Computed values

Compound	Symmetry	Case	Method	Remark	Result	measured
ordered Cd0.5Mg0.5Te	P3m1	-	MACE-MPA-0+D3(BJ) (machine-learned potential)	-	volume 34.2 Å³/atom	-
TiSe(001)	Pnma	thickness t = 9.3 Å	GGA-PBEsol	-	density of states N(E) averaged over approximately E_F ± 0.2 eV 1.396 states/eV per atom	-
TiN	-	-	LDA	-	density of states N(E) averaged over approximately E_F ± 0.2 eV 0.397 states/eV per atom; avg. Fermi velocity v_F 7.369 10⁵ m/s	-
WTiO4	P-421m	-	AM05	doubtful: it includes the strain energy of another functional's geometry	formation energy -2.48 eV per atom	-
TiTaSi4	F222	(110) surface, 8.3 Å film	LDA	-	density of states N(E) averaged over approximately E_F ± 0.2 eV 0.560 states/eV per atom	-
In2Bi(11-20)	P63/mmc	thickness t = 8.3 Å	GGA-PBE	doubtful	density of states N(E) averaged over approximately E_F ± 0.2 eV 0.352 states/eV per atom	-
ordered Rb4Sn0.5Ge0.5S4	F-43m	-	PET-OMat-S (machine-learned potential)	-	volume 34.8 Å³/atom	-
WZ GaAs(11-20)	-	thickness t = 12.0 Å	GGA-PBEsol	-	electron affinity 3.95 eV	GaAs (cubic, F-43m): electron affinity 4.07 eV
ordered Hf0.25Zr0.25Ti0.5N	I4/mmm	Pb(Hf), 1 in every 4 substituted	GGA-PBE	doubtful: it includes the strain energy of another functional's geometry	ΔE_sub 8.69 eV	-
YScInN3	Cmmm	neutral V(Y) (site 2 of 2), 24 atoms/cell	GGA-PBEsol	doubtful	total magnetic moment per cell 0.927 Bohr magnetons; largest atomic spin magnetic moment 0.080 Bohr magnetons	-
ZrSiN2F2	-	(010)-oriented slab, ≈7-Å-thick layer with the outermost F substituted by Br, indices in the ordered crystal's lattice basis	LDA	-	electron affinity 3.07 eV	-
ordered Hf0.5Zr0.5S0.5Se1.5	Pm	nanosheet, 2L	PBE+D3(BJ)	-	energy of cleavage 0.44 J m⁻²	-
AuCu3Sn4	P2/m	neutral V(Au), vs. pure elements, 32 atoms/cell	GGA-PBEsol	doubtful: it includes the strain energy of another functional's geometry	defect formation energy 1.28 eV	-
ordered Sn0.5Ge0.5O2	P-421m	-	GGA-PBE	-	computed electronic band gap 0.73 eV	-
NbWTe4	P-6m2	I(Te) (next to 3 W), 1 in every 16 substituted	LDA	doubtful: it includes the strain energy of another functional's geometry	ΔE_sub 0.12 eV	-
Bi3Te2S	P-3m1	neutral S-on-Bi antisite (next to 3 S), 36-atom cell	PBE+D3(BJ)	-	average outward movement of the atoms coordinating the defect site -0.193 Å; displacement d_max of the most displaced host atom 0.447 Å	-
Cd3HgS2Se2	Cm	(010) surface, 8.6 Å film	PET-OMAD-S+D3(BJ) (machine-learned potential)	-	surface energy per unit area 0.51 J m⁻²	-
LaNiSi(100)	I41md	thickness t = 6.3 Å	GGA-PBE	-	electron work function 3.46 eV	-
MgSn2GeO4	Pm	nanosheet, 1-layer	r2SCAN+rVV10	doubtful	electron affinity 2.11 eV	-
ordered Zr0.5Ti0.5Si(010)	P21/m	thickness t = 7.4 Å	GGA-PBEsol	-	density of states N(E) averaged over approximately E_F ± 0.2 eV 0.588 states/eV per atom	-
ordered In0.2Ga0.8As0.4P0.6	P1	-	r²SCAN	doubtful: it includes the strain energy of another functional's geometry	mixing energy relative to InGa4As5 and InGa4P5 in the I-4 structure 2.211 meV/atom	-
Mn2BiSbSe4I2	Cm	-	MACE-MPA-0 (machine-learned potential)	-	transverse elastic wave velocity in the polycrystal 1.643 km/s; elastic Debye temperature θ_D 178.5 K	-
FeCo2	Cmcm	(001) surface, 10.2 Å film	GGA-PBEsol	-	surface energy per unit area 2.41 J m⁻²	-
InAl2PAs2(100)	I-4m2	thickness t = 10.1 Å	LDA	doubtful: it includes the strain energy of another functional's geometry	surface energy per unit area 0.85 J m⁻²	-
GaAlO3	Cm	N(O) (next to 3 Ga), doped with 16.7% nitrogen	LDA	-	computed largest E_g near the Fermi energy 2.206 eV; computed ε(lowest unoccupied) − ε(highest occupied) 0.000 eV	GaAlO3 (alloy, R-3c): band gap 6.45 eV (film, XPS energy-loss onset)
In4Se3S	C2/m	-	MACE-MPA-0+D3(BJ) (machine-learned potential)	-	lowest zone-center optical phonon frequency (negative if imaginary) 17.61 cm⁻¹	-
PdSe2	Pa-3	neutral Pd vacancy, 24-atom cell, Se-rich	GGA-PBE	-	defect formation energy -0.02 eV	-
Sb2SSeTe	R3m	nanosheet, 2L	PBE+D3(BJ)	doubtful	IP 5.84 eV	-
NiPS3	C2/m	neutral C(i), vs. pure elements, 30 atoms/cell	LDA	doubtful: it includes the strain energy of another functional's geometry	defect formation energy 2.22 eV	-
ordered Sn0.5Si0.5O2	Cmmm	-	HSE06@PBE	-	computed electronic band gap 4.04 eV	-
MgSiTe3	R3m	nanosheet, 2L	LDA	-	density of states N(E) averaged over approximately E_F ± 0.2 eV 0.446 states/eV per atom	-
InAu2Bi	P-6m2	Cd(In), 1 in every 8 substituted	r²SCAN	doubtful	density of states N(E) averaged over approximately E_F ± 0.4 eV 0.311 states/eV per atom	-